Calculations on zinc at the silicon position (Zn_Si) (10-fold site) in CoNiSi4 (R-3m) (on 1 of 16 sublattice sites) with DFT (r2SCAN) yield a N(E) within ~0.4 eV of EF of 0.251 states/eV per atom.
With DFT-PBE, we obtain for phosphorus at the arsenic position (P_As) (3-fold site) in ReFeAs (P-62m) (on 1 of 9 sublattice sites) a N(E) within ~0.4 eV of EF of 0.778 states/eV per atom, a spin polarisation in the vicinity of the Fermi level of 5.14 %, a total magnetization of the cell of 2.424 μB and a maximum spin magnetic moment on a single atom of 0.355 μB.
With DFT-PBE, we obtain for a neutral titanium-on-molybdenum antisite (Ti_Mo) in TiMoC (P3m1) (periodic cell with 27 atoms) a N(E) within ~0.4 eV of EF of 0.635 states/eV per atom.
Calculations on a neutral niobium-site vacancy (V_Nb) (site 6 of 8) in Nb4CP3 (P3m1) (periodic cell with 48 atoms) with r²SCAN+rVV10 yield a N(E) within ~0.4 eV of EF of 0.443 states/eV per atom.
Calculations on AuMnSn (F-43m) with DFT-PBEsol yield a N(E) within ~0.4 eV of EF of 0.280 states/eV per atom, a spin polarisation in the vicinity of the Fermi level of 36.44 % and a maximum spin magnetic moment on a single atom of 3.908 μB. As measured, it has an ordered moment of 3.8 μB (for Mn).
With BLYP, we obtain for the (100) surface of Li2Mg (Cmcm) (4.9 Å film) a N(E) within ~0.4 eV of EF of 0.517 states/eV per atom.
With rev-vdW-DF2, we obtain for ordered Hf0.5Ti0.5Se2 (P-3m1) a N(E) within ~0.4 eV of EF of 0.279 states/eV per atom.
Calculations on ordered Ge0.5SiSn0.5C (I-4m2) with DFT (LDA) yield a N(E) within ~0.4 eV of EF of 0.136 states/eV per atom.
With DFT (r2SCAN), we obtain for Ga substituting for Si in LaRu3Si2 (P6/mmm) (25% Ga) a N(E) within ~0.4 eV of EF of 0.841 states/eV per atom.
Calculations on a neutral S vacancy (site 7 of 7) in Ti2Sn2S7Te (Pm) (24-atom cell) with DFT (LDA) (remark: doubtful) yield a N(E) within ~0.4 eV of EF of 0.207 states/eV per atom.
Calculations on Sc6In2CN (Fm-3m) with DFT (r2SCAN) yield a N(E) within ~0.4 eV of EF of 0.319 states/eV per atom, a Hill shear modulus of 89.58 GPa, a Hill-averaged Young's modulus of 210.8 GPa, a largest normal-mode wavenumber at the simulation cell's Brillouin-zone center of 526.3 cm⁻¹ and a formation energy referenced to the Pm-3m phases of Sc3InN and Sc3InC of -9.722 meV/atom.
With DFT-PBEsol, we obtain for manganese at the titanium position (Mn_Ti) in ZrTiNbN3 (I4mm) (on 1 of 5 sublattice sites) (remark: doubtful) a N(E) within ~0.4 eV of EF of 0.449 states/eV per atom.
Calculations on a neutral Pt vacancy (site 1 of 2) in IrRhPt6 (P-6m2) (24-atom cell) with DFT-PBEsol yield a N(E) within ~0.4 eV of EF of 1.576 states/eV per atom.
With DFT (LDA), we obtain for a neutral carbon interstitial (C_i) in tetragonal WSi2 (periodic cell with 27 atoms) a N(E) within ~0.4 eV of EF of 0.161 states/eV per atom.
With DFT-PBEsol, we obtain for Bi substituting for Nb in a sheet of NbWSe4 (25% Bi) a N(E) within ~0.4 eV of EF of 0.353 states/eV per atom.
With DFT-PBEsol, we obtain for Sn substituting for In (11-fold site) in Pd2In3 (P-3m1) (1 in 18) (remark: doubtful) a N(E) within ~0.4 eV of EF of 0.336 states/eV per atom.
Calculations on a neutral Ti-on-Nb antisite (site 1 of 2) in Ti4Nb3Al9 (P4/mmm) (32-atom cell) with DFT-PBEsol yield a N(E) within ~0.4 eV of EF of 0.650 states/eV per atom.
Calculations on Na (Im-3m) with DFT-PBEsol yield a N(E) within ~0.4 eV of EF of 0.463 states/eV per atom, a Hill shear modulus of 3.09 GPa, a Hill-averaged Young's modulus of 8.26 GPa, a single-crystal elastic constant C11 of 9.50 GPa, a single-crystal elastic constant C12 of 7.78 GPa and a single-crystal elastic constant C44 of 6.73 GPa. In experiments on it, the shear modulus is 2.53 GPa (bcc, 298 K), the Young's modulus is 6.79 GPa (bcc), the C11 is 7 GPa (bcc, single crystal, 298 K), the C12 is 6.22 GPa (bcc, single crystal) and the C44 is 4.31 GPa (single crystal, 300 K).
With DFT (r2SCAN), we obtain for zinc at the aluminum position (Zn_Al) in Al2Cu (P-3m1) (doped with 5.56% zinc) a N(E) within ~0.4 eV of EF of 0.259 states/eV per atom.
With DFT (r2SCAN), we obtain for HfSeTe (P-6m2) a N(E) within ~0.4 eV of EF of 0.298 states/eV per atom.
Calculations on a neutral tungsten-on-germanium antisite (W_Ge) in WGe2SiO8 (Immm) (periodic cell with 24 atoms) with DFT (r2SCAN) yield a N(E) within ~0.4 eV of EF of 0.249 states/eV per atom.
With WC, we obtain for a nanosheet of WTiTe2Se2 a N(E) within ~0.4 eV of EF of 0.602 states/eV per atom and a mixing enthalpy ΔH_mix with respect to WTiTe4 and WTiSe4 in the same 2D structure of -11.75 meV/atom.
Calculations on Ta9Co2S6 (P-62m) with DFT (r2SCAN) yield a N(E) within ~0.4 eV of EF of 0.478 states/eV per atom.
Calculations on ordered CoCuIn1.5Al1.5 (Pm) with DFT (LDA) yield a N(E) within ~0.4 eV of EF of 0.380 states/eV per atom.